First-principles data

* Si2CO6 in No. 5, B(C), 16.7% B: HSE06+D3(BJ)-ATM calculated width of the largest electronic gap close to EF 7.233 eV, calculated HOMO-LUMO gap 0.806 eV, net spin magnetisation per cell 1 μB, max. atomic spin moment ms 0.221 μB
* Mg3Se2Te in P-3m1: HSE06@PBE calculated width of the largest electronic gap close to EF 1.169 eV, calculated HOMO-LUMO gap 1.169 eV
* Cu2GaScO4 in No. 164: AM05 calculated width of the largest electronic gap close to EF 1.064 eV, calculated HOMO-LUMO gap 1.064 eV
* MgB2SnO6 in R-3: DFT-PBEsol calculated width of the largest electronic gap close to EF 3.791 eV, calculated HOMO-LUMO gap 3.791 eV
* Al3PAs2 in Imm2, C substituting for P, 1 in 5: RPBE+D3 calculated width of the largest electronic gap close to EF 1.305 eV, calculated HOMO-LUMO gap 0.000 eV
* GaAlN2 in No. 8: HSE06@PBE calculated width of the largest electronic gap close to EF 4.054 eV, calculated HOMO-LUMO gap 4.054 eV
* Sb2S3 in R-3m, under -0.5% of biaxial strain in the (0001) plane: PBE+D3(BJ) calculated width of the largest electronic gap close to EF 0.233 eV, calculated HOMO-LUMO gap 0.233 eV [measured: unstrained Sb2S3 (orthorhombic stibnite, Pnma): band gap 1.7 eV (single crystal, optical absorption)]
* CaSnF6 in No. 148: HSE06@PBE calculated width of the largest electronic gap close to EF 7.729 eV, calculated HOMO-LUMO gap 7.729 eV